DFT results

We ran GGA-PBE on AlB2P2As (11-20) [P3m1] (8.7 Å thin film) and found that its calculated direct gap Eg,dir is 0.834 eV.
We ran HSEsol on NaBiO2 (001) [P21/m] (19.4 Å thin film) (remark: doubtful: the cells may differ in a second way, such as a distortion that only some of them made, so their differences needn't come from the stated change) and found that its calculated direct gap Eg,dir is 2.911 eV.
We ran HSE06@PBE on InGaTe5 [I-4] and found that its calculated direct gap Eg,dir is 1.282 eV.
When a (110) film of AlAs (about 14 Å thick) is calculated with HSE06@PBE, the calculated direct gap Eg,dir is 2.066 eV.
When LiSbSe2 (010) [Cm] (5.6 Å thin film) is calculated with HSE06@PBE, the calculated direct gap Eg,dir is 0.536 eV.
When Cd2ZnTe3 [I-4m2] is calculated with HSE06@PBE, the calculated direct gap Eg,dir is 1.384 eV.
When double perovskite MgLa2TiO6 is calculated with LDA, the calculated direct gap Eg,dir is 3.220 eV.
When the (11-20) surface of In2PSb [P3m1] (4.4 Å film) is calculated with r²SCAN, the calculated direct gap Eg,dir is 1.874 eV.
When a two-dimensional crystal of GaAlO3 [R3m] (1-layer) is calculated with HSE06+D3(BJ), the calculated direct gap Eg,dir is 3.755 eV. Experiment gives GaAlO3 (alloy, R-3c) a band gap of 6.45 eV (film, XPS energy-loss onset).
When ZnCd2Se2Te [P3m1] is calculated with GLLB-SC, the calculated direct gap Eg,dir is 1.232 eV.
We ran PBE0@PBE on silicon(IV) oxide (100) [I41/amd] (5.3 Å thin film) and found that its calculated direct gap Eg,dir is 6.789 eV. Measurements on bulk SiO2 (P42/mnm) find an optical gap of 8.75 eV (single crystal, 290 K, optical absorption threshold).
We ran HSE06@PBE on Cd5MgS5Se (10-10) [P31m] (12.4 Å thin film) and found that its calculated direct gap Eg,dir is 2.689 eV.
When 2H-LiNbS2 (11-20) [P63/mmc] (8.3 Å thin film) is calculated with HSE, the calculated direct gap Eg,dir is 0.681 eV.
We ran HSEsol on alpha-copper indium selenide and found that its calculated direct gap Eg,dir is 0.544 eV. Experimentally, it has a band gap of 1.04 eV (298 K).
When half-Heusler ScNiSb (110) (8.5 Å thin film) is calculated with GGA-PBE (remark: doubtful: the gap is so narrow that the bands may be crossed or inverted), the calculated direct gap Eg,dir is 0.148 eV.
When a two-dimensional crystal of Ga2TeSe [R3m] (1-layer) is calculated with r2SCAN+D3(BJ), the calculated direct gap Eg,dir is 1.744 eV. When GaTe0.5Se0.5 (alloy, monoclinic, C2/m) is measured, the band gap is 1.8 eV (nanostructure, photoluminescence).
When GaAl3Sb4 (11-20) [R3m] (6.5 Å thin film) is calculated with r2SCAN+D3(BJ) (remark: doubtful: the gap is so narrow that the bands may be crossed or inverted), the calculated direct gap Eg,dir is 0.299 eV.
When CdHgS2 (100) [Pmn21] (8.5 Å thin film) is calculated with HSE06@PBE, the calculated direct gap Eg,dir is 2.212 eV.
We ran GGA-PBE on Ge5Si3C2 (010) [Cm] (3.7 Å thin film) and found that its calculated direct gap Eg,dir is 0.753 eV.
When PbSnTe2 (110) [P4/mmm] (12.7 Å thin film) is calculated with HSE, the calculated direct gap Eg,dir is 1.090 eV.
When LiAsSe2 (110) [C2/m] (16.3 Å thin film) is calculated with HSE06+D3(BJ), the calculated direct gap Eg,dir is 0.472 eV. Experiment gives bulk LiAsSe2 (Cc) a band gap of 1.11 eV (powder).
We ran RPBE on Sc4AlInN6 [Cmmm] and found that its calculated direct gap Eg,dir is 0.555 eV.
We ran LDA on a two-dimensional crystal of scandium sesquitelluride [R-3m] (1-layer) and found that its calculated direct gap Eg,dir is 0.933 eV.
When a two-dimensional crystal of 1T-stannic selenide [P-3m1] (2-layer) is calculated with LDA, the calculated direct gap Eg,dir is 0.781 eV. As measured, bulk SnSe2 (CdI2 type, P-3m1) has a smallest direct gap of 1.62 eV (single crystal, 300 K, forbidden direct transitions, optical absorption edge).